The (010) surface of CoNiSi2 [Pmc21] (17.3 Å film) was studied in r2SCAN+rVV10 (remark: doubtful: it includes the strain energy of another functional's geometry), where its surface energy equals 3.52 J/m².

Within PBEsol, a barium atom occupying a strontium lattice site (Ba_Sr) in AgLa2Sr [No. 99] (1 in 8) is found to have a density of states within about 0.4 eV of the Fermi level of 1.177 states/eV per atom.

Within HSE06, a tin atom occupying an aluminum lattice site (Sn_Al) (site 1 of 5) in Al5InP4Sb2 [No. 156] (1 in 15) is found to have a substitution energy of 1.95 eV.

Within PBEsol, UPO4Cl [No. 63] is found to have a lattice constant a of 5.212 Å, a lattice constant b of 11.70 Å, a lattice constant c of 6.970 Å, a density of 5.760 g/cm³, a mean distance to the nearest neighbour of 1.813 Å and a shortest distance between two atoms of 1.521 Å. As measured, it has a = 5.229, b = 11.709, c = 6.999 Å (single crystal, crystal structure determination, on the paper's own axes).

Within PBEsol, Sn5As4P [No. 139] is found to have a volume of 22.9 Å³ per atom.

silver tellurite(0 0 1) [No. 14] (3.6 Å film) was studied in HSE06, where its electron affinity equals 2.19 eV.

A zinc atom occupying a gallium lattice site (Zn_Ga) (6-fold site) in Ga2Sc5YN8 [No. 8] (1 in 6) was studied in HSE06, where its computed widest gap near the Fermi level equals 1.672 eV and its computed gap between filled and empty levels equals 0.000 eV.

Within PBEsol, an iron atom occupying a cobalt lattice site (Fe_Co) in GaCoMnTa [No. 216] (1 in 8) is found to have a substitution energy of 0.06 eV.

A neutral Cu vacancy in ScNi4Cu [F-43m] (24-atom cell, from the pure elements) was studied in PBEsol, where its formation energy equals 1.58 eV.

Within r²SCAN, GaAl3In6P10 [No. 5] is found to have a hole mass (harmonic mean over directions) of 0.258 m_e and an energy of mixing from In3Ga2P5 and In3Al2P5 in the I-4m2 structure of 0.670 meV/atom.

Within HSE06, NiPtAl [Pnma] is found to have a formation energy of -0.81 eV per atom.

Within r²SCAN, neutral niobium on the molybdenum site (Nb_Mo) in AlAgMo3Nb3 [No. 146] (32-atom cell, from the pure elements) is found to have a formation energy of -0.03 eV.

Within r²SCAN, a chromium atom occupying a boron lattice site (Cr_B) in wurtzite boron phosphide [No. 186] (1 in 36) is found to have a lattice constant a of 3.213 Å, a lattice constant c of 5.316 Å, a mean distance from the doped site to its 4 nearest neighbours of 2.206 Å and a change in volume per atom of 1.744 %.

PtNbGe(0 1 0) [No. 62] (3.9 Å film) was studied in HSE06 (remark: doubtful: it includes the strain energy of another functional's geometry), where its surface energy equals 1.87 J/m².

Within GAM, a neutral Br interstitial in KAs4O6Br [P6/mmm] (36-atom cell, from the pure elements) (remark: doubtful: it includes the strain energy of another functional's geometry) is found to have a formation energy of 2.35 eV.

BiSn3Cu2Au2(11-20) [No. 156] (8.6 Å film) was studied in HSE06, where its computed band gap equals 0.00 eV.

ZnCuMg4(1 0 0) [No. 97] (16.4 Å film) was studied in r²SCAN, where its mean distance to the nearest neighbour equals 2.682 Å, its distance between the film's outermost nuclei equals 15.01 Å and its shortest distance between two atoms equals 2.576 Å.

A hydrogen atom occupying an oxygen lattice site (H_O) (site 1 of 3) in silica [No. 40] (1 in 32) was studied in r²SCAN, where its substitution energy equals 7.13 eV.

Ag5CuTi4 [No. 38] was studied in r2SCAN+D3(BJ)-ATM, where its computed band gap equals 0.00 eV.

Within BEEF-vdW, a vanadium atom occupying a copper lattice site (site 2 of 2) in famatinite-type Cu3AsSe4 (6.67% V) is found to have a density of states within about 0.4 eV of the Fermi level of 0.388 states/eV per atom.

platinum silicide [No. 140] was studied in AM05 (remark: doubtful: it includes the strain energy of another functional's geometry), where its formation energy equals -0.52 eV per atom. As measured, PtSi (Pnma) has a formation enthalpy of -120 kJ/mol (298.15 K).

Within r²SCAN, AuCu3-type In3Tm(1 1 1) (5.3 Å film) (remark: doubtful: the cell isn't fully relaxed) is found to have a work function of 3.43 eV.

A gallium atom occupying a silicon lattice site (Ga_Si) (9-fold site) in Rh6BaSi4 [No. 187] (1 in 12) was studied in BEEF-vdW, where its density of states within about 0.4 eV of the Fermi level equals 0.404 states/eV per atom.

The (11-20) surface of Pb4SnSe4Te [R-3m] (8.7 Å film) was studied in PBEsol, where its computed smallest direct gap equals 0.837 eV. When bulk Pb4SnSe4Te (alloy, Fm-3m) is measured, the band gap is 0.14 eV (300 K, handbook value).

Within AM05, AgNi7B4 [No. 74] (middle pair) (remark: doubtful: it includes the strain energy of another functional's geometry) is found to have an interaction energy of the pair (negative for attraction) of -0.165 eV.

Within SevenNet-0 (machine-learned potential), Al2Ga4Ca3 [No. 12] is found to have a volume of 22.4 Å³ per atom.

ZrSiSe4 [No. 88] was studied in r²SCAN, where its volume equals 22.3 Å³ per atom.

Within r²SCAN, a sodium atom occupying a silicon lattice site (Na_Si) (site 2 of 2) in palladium silicide [No. 157] (1 in 9) is found to have a lattice constant a of 6.570 Å, a lattice constant c of 3.480 Å, a mean distance from the doped site to its 9 nearest neighbours of 2.803 Å and a change in volume per atom of 2.378 %.

Within MACE-MPA-0+D3(BJ) (machine-learned potential), a copper atom occupying a hafnium lattice site (Cu_Hf) in hafnium germanate [No. 88] (1 in 8) is found to have a substitution energy of 12.61 eV.

In4Au8Zr5Hf3 [No. 38] was studied in MACE-MPA-0 (machine-learned potential), where its volume equals 20.7 Å³ per atom.

Within r2SCAN+SOC, a copper atom occupying a silver lattice site (Cu_Ag) in InAgY4 [No. 123] (1 in 4) is found to have a density of states within about 0.4 eV of the Fermi level of 1.126 states/eV per atom.

A cadmium atom occupying a molybdenum lattice site (Cd_Mo) (10-fold site) in Al4Mo [No. 8] (1 in 6) was studied in r²SCAN, where its substitution energy equals 2.71 eV.